Simulation summary

rVV10 predicts that triclinic C8H9NSe in P-1, triclinic (P = 1 GPa) has a lowest optical phonon at the zone centre (negative if imaginary) of 52.73 cm⁻¹.
PBEsol gives Cr3Si in Pm-3n (+2% biaxial strain in the (001) plane) a volume of 11.5 Å³/atom. Experiment gives unstrained Cr3Si (Pm-3n) a volume of 11.81 Å³/atom (diffraction).
PBEsol predicts that triclinic Sc2W2BC2 in P1, triclinic (+1.6% (001) biaxial strain) has a density of states within about 0.4 eV of the Fermi level of 0.439 states/eV per atom, an energy relative to the unstrained cell of 8.177 meV/atom and a mean in-plane stress, positive in tension of 6.079 GPa.
r2SCAN gives orthorhombic K3SbO4 in Imm2, orthorhombic a mean electron effective mass of 0.51 m_e.
HSE06 gives trigonal NbTiMoSe6 in P3m1, trigonal (in the unit cell of NbTiMoS6) a computed band gap of 0.00 eV.
HSE06 predicts that CsRb4CuSb2 in R-3m (+0.75% shear strain between [0001] and [1-100]) has a computed smallest direct gap of 1.630 eV, an energy relative to the unstrained cell of -0.705 meV/atom and a shear stress of 0.010 GPa.
PBEsol gives Au3Cu in Pm-3m (+1% biaxial strain in the (110) plane) (remark: doubtful) a density of states within about 0.2 eV of the Fermi level of 0.321 states/eV per atom and a mean Fermi velocity of 8.383 10⁵ m/s.
PBEsol gives rhombohedral CaMgPH in R-3m, rhombohedral (+2% (0001) biaxial strain) a volume of 18.6 Å³/atom.